Simulation summary

Cu2GaAlS4 in I-4, +1.5% uniaxial strain along [110] by r²SCAN -> atomic volume 18.6 A^3/atom
O6 Pt3 Tc1 in Cmmm by SOGGA -> atomic volume 11.1 A^3/atom
Cd3MgS2Te2 in Pmm2, -0.8% biaxial strain in the (100) plane by PET-OMat-S+D3(BJ) (machine-learned potential) -> atomic volume 28.7 A^3/atom
ZrTiIr4Cu2 in P4/mmm, -2% biaxial strain in the (100) plane by GGA-PBEsol -> atomic volume 13.9 A^3/atom
Ag1 Br6 Se2 in P-1, under 1 GPa pressure by r2SCAN+D3(BJ) -> atomic volume 28.8 A^3/atom
manganese ditelluride (MnTe2) in Cmce by rev-vdW-DF2 -> atomic volume 25.6 A^3/atom [observed: MnTe2 (Pa-3): volume 27.89 Å³/atom (diffraction)]
Al5 Co6 Ga3 in Pm, ordered, space group Pm, 58% unlike pairs by r²SCAN -> atomic volume 12.7 A^3/atom
Co6 Mo1 Nb1 in P4/mmm by r2SCAN+rVV10 -> atomic volume 11.7 A^3/atom
Mg1 Pb1 Sn1 Te3 in P3m1 by r²SCAN -> atomic volume 31.3 A^3/atom
Ca3FeNb2O9 in P-3m1, at 12 GPa by GGA-PBEsol (remark: doubtful: the cells may be in different spin or electronic states, so their differences needn't come from the stated change) -> atomic volume 10.9 A^3/atom
Al3 Nb1 Ru2 in P4/mmm by GGA-PBEsol -> atomic volume 14.3 A^3/atom
C18H10Cl2 in P-1, under 6 GPa pressure by rVV10 (remark: doubtful: the cell isn't fully relaxed) -> atomic volume 8.5 A^3/atom [observed: C18H10Cl2 (P-1) at ambient pressure: volume 10.80 Å³/atom (293 K, diffraction)]
Br4 Hg1 Li2 in Fmm2 by r2SCAN+SOC -> atomic volume 29.2 A^3/atom
Sb2Ga2SSe5 in P-3m1 by rev-vdW-DF2 -> atomic volume 24.0 A^3/atom
SrCaAs4 in C2/m by vdW-DF3-opt1 -> atomic volume 24.2 A^3/atom
Cu2 Se2 Te1 Ti1 in Imm2, -1.5% biaxial strain parallel to (001) by HSE -> atomic volume 23.5 A^3/atom
C4 Mo1 Nb3 in R-3m by GGA-PBEsol -> atomic volume 10.8 A^3/atom
MoPdTe4 in P21/c by HSE -> atomic volume 23.8 A^3/atom
Ag3 Ga2 In1 S5 Se1 in P1 by GGA-PBEsol -> atomic volume 22.4 A^3/atom
Ni2AgSn4 in R-3m by optPBE-vdW -> atomic volume 20.9 A^3/atom
RbCaSbBr6 in P312 by PET-OMat-S (machine-learned potential) -> atomic volume 41.2 A^3/atom
As2 Cs1 Ge2 K1 in P3m1 by r²SCAN -> atomic volume 29.3 A^3/atom
TlBi2 in P6/mmm by r²SCAN -> atomic volume 32.2 A^3/atom
C6H8FNO2 in P41 by SevenNet-0+D3(BJ) (machine-learned potential) -> atomic volume 8.4 A^3/atom [observed: volume 8.45 Å³/atom (150 K, diffraction)]